According to r²SCAN+U+rVV10, CuSiO3 [P63/m] has a calculated bandgap energy of 2.37 eV. Experimentally, CuSiO3 (dehydrated dioptase, R-3) has a band gap of 3.52 eV (powder, 300 K, UV-VIS reflectance).
At the the study of doping limits (r²SCAN+rVV10, against HSE06's band edges) level, Ti4Sb2S11 [P-1] shows an upper limit of the Fermi level under n-type doping, measured down from the CBM of -0.66 eV.
At the HSE06 hybrid DFT level, Lu2UTiO8 [C2] shows a calculated bandgap energy of 3.67 eV.
According to r²SCAN+rVV10, Ag2ZnBe3Al2Te8 [P1] has a volume of 26.8 Å³ per atom.
At the r²SCAN+rVV10 level, Mg4Rh2CuAgSb4 [Pc] shows a shear modulus of elasticity of 35 GPa and an elastic modulus of 93 GPa.
At the r2SCAN meta-GGA level, Ti4GaGe [P-6] shows a shear modulus of elasticity of 66 GPa and an elastic modulus of 170 GPa.
According to HSEsol, K2TlSc3O6 [C2/m] has a calculated min. direct gap of 3.98 eV, a calculated electronic band gap Eg with SOC included of 3.49 eV, a density ρ of 5.21 g cm⁻³ and an energy above the convex hull of competing phases of 54 meV per atom.
At the r²SCAN+U level, Mg3MnO4 [I4/mmm] shows a volume of 9.8 Å³ per atom.
According to r2SCAN meta-GGA, Pb19SnO20 [P4] has a heat of formation of -1.25 eV per atom.
According to r2SCAN meta-GGA, Li2Ca2SiTe [Pmc2_1] has a bulk modulus B of 34 GPa.
At the r2SCAN meta-GGA level, Bi3Ni3O11 [Pn-3] shows a calculated bandgap energy of 0.08 eV.
According to DFT-LDA, Rh3SnGe2 [P6/mmm] has a shear modulus of elasticity of 94 GPa and an elastic modulus of 242 GPa.
According to r2SCAN meta-GGA, CsSmP2S6 [P21] has a volume of 27.0 Å³ per atom.
At the r2SCAN meta-GGA level, Cu2Se [P4_32_12] shows a density ρ of 6.98 g cm⁻³, an energy above the convex hull of competing phases of 64 meV per atom and an energy of cohesion of 3.53 eV per atom. When Cu2Se (phase not stated) is measured, the cohesive energy is 3.34 eV per atom (heats of formation). When Cu2Se (α, Fm-3m) is measured, the density is 7.1 g/cm³.
According to r²SCAN+U, V2Mo3O12 (111) [C2/c] (on: cation) has an adsorption energy E_ads of H2O on a surface metal or metalloid cation of -1.15 eV, an adsorption energy E_ads of NH3 on a surface metal or metalloid cation of -1.52 eV and a cation-site adsorption energy of H2O relative to that of NH3 of 0.37 eV.
At the HSE06 hybrid DFT level, Zn2SnGeN4 [Pmn21] shows a calculated min. direct gap of 1.94 eV and a calculated electronic band gap Eg with SOC included of 1.94 eV.
At the r2SCAN meta-GGA level, AcW4Mo2N9 [Cm] shows a calculated bandgap energy of 0.00 eV.
At the HSE06 hybrid DFT level, ZrSn2O6 [P-31m] shows a heat of formation of -2.22 eV per atom.
At the HSE06 hybrid DFT level, chalcopyrite BeSiN2 [I-42d] shows a volume of 8.3 Å³ per atom. In the lab, BeSiN2 (Pna21) shows a volume of 8.36 Å³/atom (diffraction).
According to r²SCAN+rVV10, the (10-1) surface of LiMgMnIn12Ga2As16 [C2] has a surface formation energy of 0.71 J/m2.
At the r2SCAN meta-GGA level, SrPa2O6 (100) [I4/mmm] shows a valence band maximum below the vacuum level of 4.95 eV.
At the r²SCAN+rVV10 level, Zn2GeSe4 [I-4] shows a density ρ of 5.26 g cm⁻³, an energy above the convex hull of competing phases of 7 meV per atom and an energy of cohesion of 3.20 eV per atom.
According to r2SCAN meta-GGA, L12 Fe3Ge (111) has a work function of 4.65 eV.
At the HSE06 hybrid DFT level, Tl2CaCdF6 [Pmma] shows a calculated bandgap energy of 4.21 eV.
According to r²SCAN+rVV10, TaSe2 [Ama2] has an energy barrier for interlayer sliding of 0.27 meV/Å^2 and an interlayer slip barrier (harder-to-shear interface if there are two) of 0.27 meV/Å^2.
At the r2SCAN meta-GGA level, Mg2Co5SiB2 [P4/mbm] (remark: −1.23 eV on another face) shows an adsorption energy of NH3 calculated with the r²SCAN functional of -1.01 eV.
According to r2SCAN meta-GGA, LuScTi4Ni8Pd10 [P4mm] has a density ρ of 9.79 g cm⁻³, an energy above the convex hull of competing phases of 55 meV per atom, an energy of cohesion of 4.99 eV per atom and a D(EF) of 0.23 per eV per atom.
According to r2SCAN meta-GGA, HfMoSi [Pnma] has a total magnetic moment per atom of 0.00 Bohr magnetons per atom.
According to r2SCAN meta-GGA, Hf2Sn2N [P-3m1] has a total magnetic moment per atom of 0.00 Bohr magnetons per atom.
At the r²SCAN+rVV10 level, Ta2O5 [C2/m] shows a mean specific surface energy of the Wulff polyhedron of 0.68 J/m2, a dominant facet family's share of the equilibrium crystal shape (ECS) area of 39 %, a flatness of the equilibrium crystal habit of 1.14, an elongation of the Wulff shape of 1.05, a sphericity of the equilibrium crystal shape of 0.88 and an energy of formation for a particle 5 nanometres in size of -2.918 eV per atom.
At the r²SCAN+rVV10 level, Zr3Si3TeSe2 [Pmmn] shows a density ρ of 5.95 g cm⁻³, an energy above the convex hull of competing phases of 8 meV per atom, an energy of cohesion of 5.58 eV per atom and a D(EF) of 0.12 per eV per atom.
At the r2SCAN meta-GGA level, the (110) surface of LuSc2WRu4 [Fd-3m] shows a surface formation energy of 2.29 J/m2.